Calculated properties

Task: estimate the r²SCAN+D3(BJ) result for a Ga_Si center (site 2 of 2) in 4H-SiC (substituted fraction x = 1/16) (remark: doubtful: it includes the strain energy of another functional's geometry).
Answer: substitution energy 2.73 eV

Q: What does DFT (PBE) give for the (110) facet of L10 ZnPt (d_slab = 6.1 Å)?
A: The workfunction is 4.69 eV.

Q: What does DFT (PBE) give for W substituting for Nb in full-Heusler NbFe2Al [Fm-3m] (1 in 8)?
A: The substitution energy is 0.70 eV.

Q: What does MACE-MPA-0 (machine-learned potential) give for cubic ordered Cd0.25Hg0.75S [P-43m, no. 215]?
A: The formation enthalpy is -0.26 eV atom⁻¹.

Task: estimate the r2SCAN meta-GGA result for the (010) facet of orthorhombic ordered Ni2Ge0.5Si0.5 [Pmn2_1, no. 31] (d_slab = 15.0 Å).
Answer: workfunction 4.71 eV

Task: estimate the r2SCAN meta-GGA result for a neutral v_Ga center (next to 2 As and 2 P) in tetragonal Ga3As2P [I-4m2, no. 119] (vs. pure elements, 30 atoms/cell).
Answer: E_f 4.23 eV

Q: What does DFT (PBE) give for Bi substituting for Ti in rutile TiO2 [P42/mnm] (1 in 8) (remark: doubtful: it includes the strain energy of another functional's geometry)?
A: The substitution energy is 7.85 eV.

Q: What does PET-MAD-S 1.6 (machine-learned potential) give for a neutral v_Pt center (site 1 of 4) in monoclinic Pt4MoZrSi6 [Pm, no. 6] (vs. pure elements, 24 atoms/cell)?
A: The E_f is 3.00 eV.

Task: estimate the DFT (PBEsol) result for monoclinic BiSbSeTe2 [Cm, no. 8].
Answer: lattice parameter a 19.89 Å, b lattice parameter 4.238 Å, c 7.335 Å, ρ 7.208 g/cc, mean nearest-neighbour distance 2.939 Å and β (conventional cell) 97.65 deg

Task: estimate the DFT (PBEsol) result for a neutral v_Zr center in orthorhombic ordered Hf0.75Zr0.25C [Cmmm, no. 65] (periodic cell with 32 atoms).
Answer: density of electronic states g(E) within roughly 0.4 eV on either side of the Fermi level 0.274 states/eV per atom

Task: estimate the DFT (PBE) result for ε-Ti2N [P42/mnm].
Answer: formation enthalpy -1.38 eV atom⁻¹
In the lab, it shows a formation enthalpy of -397.4 kJ/mol, or -1.373 eV/atom (handbook value quoted as experimental).

Q: What does DFT-LDA give for a 2D sheet of 3R-NbS2 [R3m, no. 160] (4 ML)?
A: The workfunction is 6.34 eV.

Task: estimate the PBE+D3(BJ) result for a Bi_Se center in hexagonal WSeTe [P-6m2, no. 187] (substituted fraction x = 1/8).
Answer: substitution energy 2.21 eV

Q: What does DFT (PBEsol) give for chalcopyrite MgSiP2 [I-42d]?
A: The formation enthalpy is -0.42 eV atom⁻¹.

Task: estimate the DFT (PBEsol) result for a neutral W vacancy in a sheet of NbWS2Se2 (36-atom cell) (remark: doubtful).
Answer: workfunction 5.77 eV

Q: What does DFT (PBE) give for a 2D sheet of rhombohedral WS2 (4 ML) (remark: doubtful)?
A: The ionization potential is 4.80 eV.
In the lab, WS2 (R3m) shows an ionisation energy of 5.74 eV (film, 1 layer).

Q: What does PET-MAD-S 1.6 (machine-learned potential) give for hexagonal AlPdY [P-62m, no. 189]?
A: The volume per atom is 20.1 Å3/atom.

Task: estimate the DFT-LDA result for the (100) facet of marcasite-type RuP2 [Pnnm, no. 58] (d_slab = 12.8 Å) (remark: doubtful: it includes the strain energy of another functional's geometry).
Answer: γ_surf 2.93 J m-2

Q: What does DFT-LDA give for a 2D sheet of 2H-TaS2 (2 ML)?
A: The density of electronic states g(E) within roughly 0.2 eV on either side of the Fermi level is 0.737 states/eV per atom.

Task: estimate the DFT (PBEsol) result for a neutral v_S center (next to 1 Cd and 3 Hg) in monoclinic ordered Cd0.5Hg0.5S [Cm, no. 8] (-2.4% biaxial (10-10) strain, 32-atom supercell, elemental reference states).
Answer: E_f 1.31 eV

Task: estimate the r²SCAN+D3(BJ) result for a 2D sheet of monoclinic ordered WS0.5Se1.5 [C2/m, no. 12] (2 ML).
Answer: ionization potential 5.44 eV

Q: What does HSE06@PBE give for the (001) facet of rock-salt BaSe [Fm-3m, no. 225] (d_slab = 16.4 Å)?
A: The computed Eg^dir is 2.685 eV.
Experiment gives bulk BaSe (NaCl structure, Fm-3m) a smallest direct gap of 3.66 eV (2 K, at X).

Q: What does r2SCAN meta-GGA give for the (10-10) facet of GaN (d_slab = 8.3 Å)?
A: The ionization potential is 5.93 eV.
Experiment gives GaN (P63mc) an ionisation energy of 7.5 eV (p-type; sum of electron affinity and band gap).

Task: estimate the DFT (PBEsol) result for the (001) facet of tetragonal FeF2 [P4_2/mnm, no. 136] (d_slab = 4.2 Å) (remark: not the ground state).
Answer: γ_surf 0.58 J m-2